Calculated properties

NiInCr4S8 (space group F-43m)
functional: r2SCAN meta-GGA
Curie–Weiss θ: -59 K

Au$_4$Pd$_3$Hf$_2$ (space group C2/m, No. 12)
functional: r2SCAN meta-GGA
electric field gradient V$_{zz}$ at Hf: -3.63 ×10²¹ V/m²
EFG asymmetry parameter η at the Hf site: 0.61
magnitude of the Hf quadrupole coupling constant: 296 MHz
position of the highest-frequency peak in the hafnium NQR spectrum: 60.9 MHz

Rb₂Li₂SiO₄ (space group P1̄, #2), Li-on-Rb antisite defect, site 2i at 0.29 0.73 0.02, in the growth that favours it most
functional: r2SCAN with HSE06 band edges
defect formation energy of the +1 charge state for E$_F$ at the valence band edge: -0.28 eV
defect formation energy of the 0 charge state for E$_F$ at the valence band edge: 0.83 eV

Rh(111) on LiTaO3(11−20) (lithium niobate structure)
functional: r2SCAN+rVV10
remark: this method failed a lab check: a work of adhesion's change between two substrates
work of separation W$_{sep}$: 1.19 J m⁻²
work of adhesion (lesser of the work of separation and twice the metal surface energy): 1.19 J m⁻²
contact angle θ: 124 deg

Co$_6$MoNb (space group Pmm2, No. 25)
functional: r2SCAN + SOC
magnetocrystalline anisotropy constant: 0.51 MJ/m³
magneto-crystalline anisotropy energy E$_{MCA}$: 0.051 meV per magnetic atom

zinc(II) oxalate (space group P2$_1$/c, No. 14), S$_\text{O}$ center, Wyckoff position 4e at (0.2, 0.2, 0.82)
functional: r2SCAN with HSE06 band edges
remark: further charges may be stable
zero-phonon line (ZPL) for electron capture at q = +1: 4.21 eV
relaxation energy E$_{rel}$ (electron capture, initial charge +1): 0.66 eV
mean phonon energy ħω for electron capture at q = +1: 86 meV
luminescence band maximum for radiative capture of an electron by the defect with charge +1: 3.55 eV
emission FWHM at 300 K for electron capture in charge state +1: 0.58 eV

SnSb3(PO4)4 (space group Pm)
functional: r2SCAN meta-GGA
average volume per atom: 13.8 A^3/atom

SrBaOTe (space group P4/nmm, No. 129), p-type carriers
functional: HSE06 + SOC
Seebeck coefficient S at T = 300 K and doping concentration 1e+18 cm⁻³: 557 μV/K
Seebeck coefficient S at T = 300 K and doping concentration 1e+19 cm⁻³: 360 μV/K
Seebeck coefficient S at T = 300 K and doping concentration 1e+20 cm⁻³: 176 μV/K
Seebeck coefficient S at T = 300 K and doping concentration 1e+21 cm⁻³: 56 μV/K

ZnIrY$_2$C (space group P4/mmm, No. 123), 193Ir Mössbauer effect
functional: r2SCAN meta-GGA
quadrupole splitting ΔE$_Q$ of Ir: -9.37 mm/s
electric field gradient V$_{zz}$ at Ir: -60.7 ×10²¹ V/m²
EFG asymmetry parameter η at the Ir site: 0.00

AuLaAs (space group P6$_3$/mmc, No. 194), 197Au Mössbauer effect
functional: r2SCAN meta-GGA
quadrupole splitting ΔE$_Q$ of Au: -0.55 mm/s
electric field gradient V$_{zz}$ at Au: -5.21 ×10²¹ V/m²
EFG asymmetry parameter η at the Au site: 0.00

film of orthorhombic FeSe$_2$ (010) on SiO$_2$ (100) [I$\bar{4}$2d]
functional: r2SCAN+rVV10 with HSE06 band edges
VBO (film − the substrate): 3.85 eV
CBO (film − the substrate): -2.42 eV

FeK$_2$F$_5$ (space group Pnma, No. 62)
functional: r2SCAN+U
Néel transition temperature: 8.5 K
lab value: FeK2F5 (Pna21): Néel temperature 6.95 K (Mössbauer)

Sr5Ge2N6 (space group C2/c), S on N's site, site 8f at 0.22 0.07 0.44, in equilibrium with the phases into which the crystal would decompose
functional: r2SCAN with HSE06 band edges
defect formation energy of the +1 charge state for E$_F$ at the valence band edge: 0.42 eV

Ti3Au on Ga2AsSb(001)
functional: r2SCAN with HSE06 band edges
remark: this method failed its lab check
n-type Schottky barrier: 0.10 eV
p-type Schottky barrier: 0.32 eV

Fe$_2$Cr (space group P$\bar{3}$m1, No. 164)
functional: r2SCAN + SOC
magnetocrystalline anisotropy constant: -0.0012 MJ/m³
magneto-crystalline anisotropy energy E$_{MCA}$: -0.0001 meV per magnetic atom

Fe$_3$KCl$_8$ (space group C2/m, No. 12)
functional: HSE06 hybrid DFT
magnitude of the largest Fe magnetic moment within atomic spheres: 4.05 μ_B
magnitude of the largest Cl magnetic moment within atomic spheres: 0.19 μ_B

BaGaBO$_3$F$_2$ (space group P6$_3$/m, No. 176), O$_\text{F}$ center
functional: r2SCAN with HSE06 band edges
E(+2/+1) - E$_{VBM}$: 0.44 eV

OsCdAc$_2$O$_8$ (space group P$\bar{1}$, No. 2)
functional: r2SCAN meta-GGA
electric field gradient V$_{zz}$ at Os: -10.1 ×10²¹ V/m²
EFG asymmetry parameter η at the Os site: 0.77

ZnIr$_2$Zr$_2$ (space group Immm, No. 71), 193Ir Mössbauer effect
functional: r2SCAN meta-GGA
quadrupole splitting ΔE$_Q$ of Ir: 4.98 mm/s
electric field gradient V$_{zz}$ at Ir: 29.0 ×10²¹ V/m²
EFG asymmetry parameter η at the Ir site: 0.86

Sn$_3$AuPd$_5$ (space group P6$_3$/mcm, No. 193), 197Au Mössbauer effect
functional: r2SCAN meta-GGA
quadrupole splitting ΔE$_Q$ of Au: -1.41 mm/s
electric field gradient V$_{zz}$ at Au: -13.3 ×10²¹ V/m²
EFG asymmetry parameter η at the Au site: 0.00

Ag$_2$BaO$_2$ (space group I4$_1$/amd, No. 141), K$_\text{Ba}$ center, at the chemical potentials of the host's decomposition phases
functional: r2SCAN with HSE06 band edges
defect formation energy E^f for a mid-gap Fermi level: -0.45 eV

TiCu$_3$LiS$_4$ (space group P$\bar{4}$3m, No. 215), r2SCAN-optimized structure
functional: G0W0 from HSE06
calculated electronic band gap: 2.85 eV
lab value: band gap 2.23 eV (powder, diffuse reflectance)

HfBa$_2$O$_4$ (space group I4/mmm, No. 139), Nb$_\text{Hf}$ center
functional: r2SCAN with HSE06 band edges
E(+1/0) - E$_{VBM}$: 3.98 eV
E$_{CBM}$ - E(+1/0): 0.87 eV
E$_{CBM}$ - E(0/-1): 0.34 eV

La2CuMnSe5 (space group Cmc21), neutral Cu vacancy, Cu-rich
functional: r2SCAN meta-GGA
remark: ends as Mn on Cu's site beside a vacancy of Mn
formation enthalpy: 0.78 eV

PuNiIr (space group Imma)
functional: r2SCAN meta-GGA
magnitude of the Ir quadrupole coupling constant: 498 MHz
position of the highest-frequency peak in the iridium NQR spectrum: 254 MHz

PtPd$_{14}$Rh (space group Amm2, No. 38)
functional: r2SCAN + SOC
local orbital moment on Rh for spin quantisation along the c axis: 0.104 μ_B
local orbital moment on Pt for spin quantisation along the c axis: 0.208 μ_B
m$_L$(Rh) with spins along the a direction: 0.109 μ_B
m$_L$(Pt) with spins along the a direction: 0.190 μ_B

Al$_2$FeMn (space group Pmmm, No. 47)
functional: r2SCAN + SOC
magnetocrystalline anisotropy constant: 0.0018 MJ/m³
magneto-crystalline anisotropy energy E$_{MCA}$: 0.0003 meV per magnetic atom

NaLi3Si6 (space group Pnma), electrons
functional: HSE06 + SOC
Seebeck coefficient S at T = 900 K and doping concentration 1e+18 cm⁻³: 8 μV/K

AuPdFe (space group I4mm, No. 107)
functional: r2SCAN meta-GGA
electric field gradient V$_{zz}$ at Au: 3.46 ×10²¹ V/m²
EFG asymmetry parameter η at the Au site: 0.00
magnitude of the Au quadrupole coupling constant: 45.8 MHz
position of the highest-frequency peak in the gold NQR spectrum: 22.9 MHz

CoLaTeO$_6$ (space group P312, No. 149)
functional: r2SCAN+U
polaron mass for holes: 18 m₀

AuNa$_3$S$_2$ (space group R$\bar{3}$c, No. 167)
functional: r2SCAN meta-GGA
electric field gradient V$_{zz}$ at Au: -61.2 ×10²¹ V/m²
EFG asymmetry parameter η at the Au site: 0.00

film of orthorhombic Sb$_2$Se$_3$ (101) on tetragonal Bi$_2$O$_2$Se (103)
functional: r2SCAN+rVV10 with HSE06 band edges
CBO (film − the substrate): 0.69 eV